DFT results

In2IBr in C2/m by rev-vdW-DF2 => cell volume per atom 39.7 Å3/atom
Cu2HfTe3 in C2/m by HSE06 hybrid DFT => calculated lowest direct bandgap 0.915 eV
V (vanadium metal) in Im-3m, #229, (111)-plane biaxial strain: -2% by HSE06 hybrid DFT => cell volume per atom 13.1 Å3/atom; vs experiment: unstrained V (Im-3m): volume 13.88 Å³/atom (diffraction)
LiNaAl2Se4 in I-42m by DFT (PBEsol) (remark: without LO-TO splitting) => maximum zone-center phonon frequency (no LO-TO splitting) 413 cm⁻¹